* Y2AuP2O (space group C2/m), (110) surface, 11.5 Å film: r2SCAN meta-GGA calculated minimum direct band gap 0.618 eV
* Bi8Pd3Pt (0001) surface (space group R-3, No. 148), 3.9-Å-thick slab: r2SCAN meta-GGA (remark: doubtful) WF 3.93 eV
* Lu2ZrO5 (space group Cmcm), (001) surface, 5.4 Å film: HSE06 hybrid DFT calculated band-gap energy 3.96 eV
* AsLiRb2 (010) surface (space group Cmcm, No. 63), 8.2-Å-thick slab: r2SCAN meta-GGA calculated band-gap energy 0.15 eV
* AsCaCu (11-20) surface (space group P-6m2, No. 187), 8.1-Å-thick slab: r2SCAN meta-GGA (remark: doubtful: the gap is so narrow that the bands may be crossed or inverted) calculated minimum direct band gap 0.197 eV
* Zr2N2Se (space group P63/mmc), (10-11) surface, 9.2 Å film: DFT (PBEsol) calculated band-gap energy 1.05 eV
* CaF2-type FeSi2 (110) surface, 9.4-Å-thick slab: DFT (PBEsol) WF 4.85 eV; vs measured: FeSi2 (Cmce): work function 4.7 eV (film, ultraviolet photoelectron spectroscopy)
* Mo2O9Zn3 (space group P21/m, No. 11), substitutional sulfur on the oxygen site (SO) (site 5 of 7), 1 out of 36: AM05 (remark: doubtful: it includes the strain energy of another functional's geometry) substitution energy 2.60 eV
* Fe3Ga, (10-10)-oriented slab, ca. 13 Å thick, outermost iron exchanged for titanium: PBEsol+DMFT calculated band-gap energy 0.00 eV
* CrRh2 (space group I4/mmm, No. 139): MS-PBEl (remark: doubtful: it includes the strain energy of another functional's geometry) formation energy from the elements -0.02 eV atom⁻¹
* Cl6Cu2Sn (space group R3, No. 146), two-dimensional structure, number of layers: 1: HSE06+D3 calculated minimum direct band gap 2.522 eV
* Ca, (0001)-oriented slab, ca. 13 Å thick, outermost calcium exchanged for cadmium: r2SCAN meta-GGA electronic density of states near the Fermi level (within about 0.2 eV) 0.886 states/eV per atom
* AlCoFe4 (space group P4/mmm, No. 123), neutral iron vacancy (VFe) (14-fold site), 24-atom supercell: r2SCAN meta-GGA electronic density of states near the Fermi level (within about 0.4 eV) 0.532 states/eV per atom, spin polarization ratio near the Fermi energy -41.26 %, net spin magnetisation per cell 45.54 Bohr magnetons, largest atomic spin magnetic moment 2.966 Bohr magnetons
* alpha-Cr: DFT (PBEsol) cell length a 2.815 angstrom; vs measured: a = 2.87 Å (bcc, 298 K)
* Y2CrMnO6 (space group P21/c): HSE06 hybrid DFT (remark: not the ground state) calculated largest energy gap near the Fermi level 2.286 eV, calculated E_gap (HOMO-LUMO) 2.286 eV, largest atomic spin magnetic moment 3.465 Bohr magnetons
* Ag5Rh4 (space group I4/mmm, No. 139): PBEsol+DMFT largest persistent d-electron local moment in the paramagnet 0.311 Bohr magnetons, maximum short-time (τ = 0) d-shell moment 1.265 Bohr magnetons, quasiparticle mass renormalization 1.400
* CSi4 (space group I41/amd, No. 141), substitutional arsenic on the silicon site (AsSi) (next to 2 C), 1 out of 40: r2SCAN meta-GGA electronic density of states near the Fermi level (within about 0.4 eV) 0.127 states/eV per atom
* MgIn2Se4 (space group I-42m), (101) surface, 15.5 Å film: r2SCAN meta-GGA ionisation energy 6.17 eV
* TaW5 (110) surface (space group C2/m, No. 12), 6.0-Å-thick slab: r2SCAN+SOC WF 4.19 eV
* Ca2AgAu3Si2S8 (space group P2): DFT (PBEsol) (remark: doubtful: the cell and its end members may not have kept one structure) enthalpy of mixing ΔH_mix from the I222 end members CaAu2SiS4 and CaAg2SiS4 7.540 meV per atom
* PtS6Ta2 (space group C2/m, No. 12), substitutional phosphorus on the sulfur site (PS) (site 1 of 3), 1 out of 18: HSE06+D3(BJ) electronic density of states near the Fermi level (within about 0.4 eV) 0.090 states/eV per atom
* Cs4O5Sb2 (space group Cm, No. 8), neutral antimony vacancy (VSb) (site 2 of 2), 44-atom supercell: DD-RSH-CAM calculated E_gap (HOMO-LUMO) 2.398 eV, net spin magnetisation per cell 3 Bohr magnetons, largest atomic spin magnetic moment 0.776 Bohr magnetons
* AsIn4P3 (space group I212121, No. 24): r2SCAN meta-GGA calculated largest energy gap near the Fermi level 0.778 eV, calculated E_gap (HOMO-LUMO) 0.778 eV
* Hf2S2SeTe (space group Pm, No. 6): r2SCAN+D3(BJ) cell length a 6.346 angstrom, b 3.739 angstrom, length of lattice vector c 6.442 angstrom, crystallographic density Dx 6.830 g/cm^3, ⟨dNN⟩ 2.609 angstrom, β (conventional cell) 93.28 deg
* Hg4SSe3 (space group Pmm2), neutral Hg vacancy (next to 1 S and 3 Se), 32-atom cell, from the pure elements: DFT-LDA (remark: doubtful: it includes the strain energy of another functional's geometry) E_form 3.05 eV
* Co5Fe2Ti (100) surface (space group I4/mmm, No. 139), 7.7-Å-thick slab: r2SCAN meta-GGA (remark: doubtful) WF 4.72 eV
* Co2In3Zr3 (space group P31m, No. 157): r2SCAN+rVV10 electronic density of states near the Fermi level (within about 0.4 eV) 0.545 states/eV per atom
* Sc4Zn3Si (space group R-3m), neutral Si-on-Zn antisite (next to 8 Sc and 6 Zn), 32-atom cell: r2SCAN meta-GGA mean radial shift ⟨Δr⟩ of the defect's first neighbours (negative if inward) 0.020 angstrom, maximum atomic displacement in the host lattice 0.081 angstrom
* Ag3Co2Cu (11-20) surface (space group P3m1, No. 156), 4.0-Å-thick slab: DFT (PBEsol) electronic density of states near the Fermi level (within about 0.2 eV) 0.793 states/eV per atom, spin polarization ratio near the Fermi energy -54.93 %, largest atomic spin magnetic moment 1.938 Bohr magnetons
* AlBa2 (10-10) surface (space group P-62m, No. 189), 22.7-Å-thick slab: r2SCAN+SOC WF 2.03 eV
* SSnTe (space group I41md, No. 109), substitutional arsenic on the tellurium site (AsTe), 1 out of 8: AM05 electronic density of states near the Fermi level (within about 0.4 eV) 0.338 states/eV per atom
* Cl2O2Pb2Sr (space group C2/m, No. 12), two-dimensional structure, number of layers: 1: TASK ionisation energy 6.32 eV